LiZnCl3 [Cmc21]
functional: HSE06+D3(BJ)
volume: 21.0 Å³ per atom

Pb3SnSe4 [R-3m]
functional: SOGGA11
volume: 27.7 Å³ per atom

2H-metallic silver
functional: HSE12s
volume: 18.0 Å³ per atom
expt.: volume 17.81 Å³/atom (diffraction)

Cs2Pd2PtSe4 [Fmmm], (010) plane strained biaxially by -0.75%
functional: r2SCAN
volume: 29.4 Å³ per atom

Sc4Cu4O4SSe3 [P4mm]
functional: PBEsol
volume: 14.1 Å³ per atom

CaCu [Cmcm]
functional: r2SCAN+D4
volume: 23.3 Å³ per atom

La2RuP [Amm2]
functional: HSEsol
volume: 23.2 Å³ per atom

Pt2Au [Fd-3m]
functional: AM05
volume: 16.6 Å³ per atom

Li7O2I3 [I4/mmm]
functional: r2SCAN
volume: 17.0 Å³ per atom

Ti2MoCu [P4/mmm]
functional: PET-OMat-S (machine-learned potential)
volume: 15.3 Å³ per atom

LiHSe [Cc], +1.6% uniaxial strain along [001]
functional: r2SCAN
volume: 18.4 Å³ per atom

yttrium hypocarbide electride [R-3m]
functional: optPBE-vdW
volume: 23.0 Å³ per atom
expt.: volume 22.71 Å³/atom (diffraction)